At the r2SCAN+U level, barium cobalt vanadate (space group I4_1/acd) shows a calculated E_g of 2.88 eV.
At the HSE06 level, GeC6P2H18Cl4 (space group P2_1/c) shows a calculated E_g of 4.30 eV.
At the HSE06 level, Y2CaGe4O12 (space group Cmme) shows a calculated E_g of 5.23 eV.
According to HSE06, scheelite-type PbWO4 (space group I41/a) has a calculated E_g of 4.43 eV. As measured, PbWO4 (I41/a) has an optical gap of 4.3 eV (exciton peak from polarized reflectivity).
At the an optimally tuned hybrid with spin-orbit coupling level, InLa3O6 (space group Cmc2_1) shows a calculated E_g of 4.85 eV.
At the HSEsol level, Hg27S26Cl (space group F-43m) shows a calculated E_g of 0.00 eV.
According to HSE06, Al2PbGe2O8 (space group P2_1/c) has a calculated E_g of 5.69 eV.
According to G0W0 with spin-orbit coupling, Ga7Te10 (space group R32) has a calculated E_g of 1.73 eV.
According to r2SCAN+U, O'3-sodium nickelate has a calculated E_g of 0.73 eV.
According to HSE06, NbCuO3F (space group P-1) has a calculated E_g of 3.72 eV.
According to HSE06, ordered Sr0.5Ca0.5O2 (space group C2) has a calculated E_g of 5.10 eV.
According to HSE06, InGeSe (space group R-3m) has a calculated E_g of 0.79 eV.
According to HSE06, CsC2N5 (space group C2/c) has a calculated E_g of 5.59 eV.
At the HSE06 level, FeGeSbO6 (space group P-31c) shows a calculated E_g of 3.55 eV.
According to r²SCAN, CuAg3S2 (space group I4_1/a) has a calculated E_g of 1.35 eV. In the lab, CuAg3S2 (tetragonal, I41/amd) shows a band gap of 1.05 eV (298 K, direct, approximate value).
At the HSE06 level, FeSiAsO6 (space group P-31c) shows a calculated E_g of 3.46 eV.